Simulation summary

BaHfAs2 (space group R-3m)
functional: HSE06
elastic constant C33: 135.7 GPa
elastic constant C44: 56.19 GPa
Voigt-Reuss-Hill Poisson ratio ν_VRH: 0.239
aggregate compressional wave velocity V_P: 4.169 km s⁻¹
polycrystalline shear wave velocity: 2.441 km s⁻¹
Debye characteristic temperature from elastic data: 270.0 K

K2TlAsI6 (space group R3)
functional: r²SCAN
electron band mass: 0.36 mₑ

orthorhombic Cu2GeSe3, +0.5% isotropic strain within the (010) plane
functional: PET-OMat-S (machine-learned potential)
average volume per atom: 22.4 Å^3/atom
measured: unstrained Cu2GeSe3 (Cc): volume = 21.48 Å³/atom (293 K, diffraction)

ordered Zn2Sn0.5Si0.5O4 (space group F-43m)
functional: PET-OMAD-S (machine-learned potential)
aggregate compressional wave velocity V_P: 6.126 km s⁻¹
polycrystalline shear wave velocity: 2.642 km s⁻¹
Debye characteristic temperature from elastic data: 404.1 K